{"formula": "zinc-blende cadmium telluride", "sg": "No. 216", "xc": "rSCAN", "remark": "doubtful: it includes the strain energy of another functional's geometry", "formation enthalpy [eV per atom]": -0.55, "experiment": "formation enthalpy -93 kJ/mol"}
{"formula": "Ta3Ag", "sg": "No. 221", "xc": "DFT (PBEsol)", "formation enthalpy [eV per atom]": 0.26}
{"formula": "Nb2ZrCN2", "sg": "No. 156", "xc": "DFT (PBE)", "remark": "doubtful: it includes the strain energy of another functional's geometry", "formation enthalpy [eV per atom]": -1.11}
{"formula": "KLi2Sb", "sg": "No. 225", "xc": "DFT (PBEsol)", "formation enthalpy [eV per atom]": -0.52}
{"formula": "TiSiC2", "sg": "No. 115", "xc": "DFT (PBEsol)", "formation enthalpy [eV per atom]": -0.11}
{"formula": "TaTiC", "sg": "No. 160", "xc": "DFT (PBEsol)", "formation enthalpy [eV per atom]": -0.63}
{"formula": "MgCd5", "sg": "P-62m", "xc": "PET-OMAD-S (machine-learned potential)", "remark": "doubtful: it relaxed to a cell whose proportions differ from the given one's by over 8%", "formation enthalpy [eV per atom]": -0.05}
{"formula": "rock-salt ScP", "sg": "Fm-3m", "xc": "PET-OMAD-S (machine-learned potential)", "formation enthalpy [eV per atom]": -1.55, "experiment": "formation enthalpy -343 kJ/mol (298 K, Knudsen effusion at 1767-2209 K)"}